According to LDA, KMgSb (P4/nmm) (-4.5% biaxial strain in the (001) plane, other dimensions held) (remark: without LO-TO splitting) has a highest Γ-point phonon frequency of 297 cm^-1.
According to HSE06@PBE, orthorhombic ordered Pb2Hf0.5Zr0.5SnO6 (Amm2, no. 38) (biaxial ε∥ = +1%, (100) plane) has a calculated VBM–CBM gap of 3.40 eV.
According to r²SCAN, monoclinic ordered Ge0.5Si4.5C (Cm, no. 8) (+3% (010) biaxial strain, out-of-plane dimension fixed) has a mean nearest-neighbour distance of 2.121 Å, a minimum distance from C to its nearest neighbors of 1.969 Å and a maximum first-shell bond length around carbon of 2.103 Å.
According to r²SCAN, In2GaAlO6 (Cm) (on the lattice of Sc2GaAlO6) has a calculated VBM–CBM gap of 2.86 eV.
According to rev-vdW-DF2, trigonal HfS2Se2W (P3m1, no. 156) has a ρ of 7.590 g/cc, a mean nearest-neighbour distance of 2.525 Å, a cell parameter a of 3.487 Å, a cell length c of 12.14 Å and an avg. NN distance at the Hf site (6 neighbors) of 2.574 Å.
According to r²SCAN, monoclinic Al2GaN3 (Cm, no. 8) (Cm ordered phase, 39% dissimilar pairs) (remark: doubtful: it includes the strain energy of another functional's geometry) has an energy relative to the Cm ordering with 44% unlike pairs of 0.819 meV/atom.
At the PBE level, orthorhombic C3Fe7Zn5 (Pmma, no. 51) shows a cell parameter a of 10.06 Å, a unit cell dimension b of 2.618 Å and a cell length c of 12.23 Å.
At the RPBE level, Al5InN4As2 (Cm) (+2.4% uniaxial strain along [001]) shows a density of states within about 0.4 eV of the Fermi energy of 0.038 states/eV per atom.
According to PBEsol, zinc-blende AlP (F-43m) (-1.6% uniaxial strain along [110]) has a calculated VBM–CBM gap of 1.31 eV. Experiment gives unstrained AlP (F-43m) a band gap of 2.45 eV (300 K, indirect).
At the PBEsol level, trigonal Ag3Au7Bi3Sn2 (P3m1, no. 156) (under 3 GPa) shows a calculated VBM–CBM gap of 0.00 eV.
At the r²SCAN level, a 2D form of Cl6CrTi shows a conduction band minimum below the vacuum level of 5.24 eV.
According to revPBE, cubic Ti3Zn (Pm-3m, no. 221) has a cell volume per atom of 16.6 Å3/atom.
According to PBEsol, antiperovskite BiCa3N (Pm-3m, no. 221) has a bulk modulus of 59 GPa.
At the PBEsol level, La2ScFeO6 (R-3) (remark: doubtful) shows a heat of formation of -3.03 eV/atom.
According to r²SCAN, 4H-zinc sulfide (relaxed from P63mc) has a cell volume per atom of 19.6 Å3/atom. In the lab, it shows a volume of 19.81 Å³/atom (4-layer polytype, diffraction).
At the PBEsol level, trigonal C8PbSi7 (P3m1, no. 156) (under 20 GPa) shows a cell parameter a of 3.059 Å, a cell length c of 20.27 Å, a ρ of 5.053 g/cc, a mean nearest-neighbour distance of 1.850 Å, a minimum distance from Pb to its nearest neighbors of 2.075 Å and a maximum first-shell bond length around lead of 2.197 Å.
At the PBEsol level, beta-gallium oxide (C2/m, no. 12) shows a calculated VBM–CBM gap of 2.21 eV. Experiment gives it a band gap of 4.6 eV (beta, monoclinic, powder, 300 K, diffuse reflectance).
At the LDA level, trigonal ordered Sc0.5In0.5N (P-3m1, no. 164) shows an effective mass of electrons of 0.35 m_e.
According to PBE, honeycomb sodium iridate (biaxial ε∥ = -1.5%, (001) plane) has a magnetic moment of 0.17 Bohr magnetons per atom.
At the PBEsol level, a 2D form of MoSSe (uniaxial strain εyy = +1%, y in-plane and ⊥ shortest lattice vector) (remark: doubtful) shows an ionisation energy of 6.07 eV.
At the HSE06@PBE level, trigonal Cd3S4Se2Zn3 (P3m1, no. 156) (biaxial ε∥ = -2%, (0001) plane) shows a calculated direct band gap of 1.433 eV.
At the r²SCAN level, monoclinic C6Si5Sn (C2, no. 5) shows a minimum distance from Sn to its nearest neighbors of 2.112 Å and a maximum first-shell bond length around tin of 2.129 Å.
According to LDA, trigonal AlCHfTa (P-3m1, no. 164) (remark: doubtful: it includes the strain energy of another functional's geometry) has a heat of formation of -0.64 eV/atom.
According to LDA, hexagonal Mo2Se8TaW (P-6m2, no. 187) (-2.4% (0001) biaxial strain, out-of-plane dimension fixed) has a density of states within about 0.4 eV of the Fermi energy of 0.220 states/eV per atom.